According to hybrid DFT (HSE06), ordered Cd0.25Zn0.75S0.5Se0.5 [R3m, no. 160] has a theoretical band gap of 2.4 eV.
At the DFT (LDA) level, trigonal tellurium [P3121, no. 152] shows a lowest optical phonon at the zone centre (negative if imaginary) of 79.66 cm⁻¹.
According to DFT (r2SCAN), TaNbCN [Pmm2] (+2.4% biaxial strain in the (010) plane) has a lowest optical phonon at the zone centre (negative if imaginary) of 148.9 cm⁻¹.
At the PET-MAD-S 1.6 (machine-learned potential) level, chalcopyrite copper thiogallate shows a volume of 19 Å³ per atom. Measurements on it find a volume of 18.75 Å³/atom (diffraction).
At the DFT (PBEsol) level, Au3 Cu3 Sn2 [Amm2, no. 38] (-3% [010] uniaxial strain) shows a volume of 16 Å³ per atom.
According to DFT (PBE), In2 Mg2 O5 [P63/mmc, no. 194] has a static dielectric constant of 14.
According to DFT (PBEsol), MgAl2ZrO6 [P4/mmm] has a hole mass (harmonic mean over directions) of 0.870 m_e.
According to PET-OMat-S (machine-learned potential), Ge3 Si2 Sn1 [C222, no. 21] has a shear modulus (Hill average) of 41.30 GPa and a Young's modulus (Hill average) of 100.7 GPa.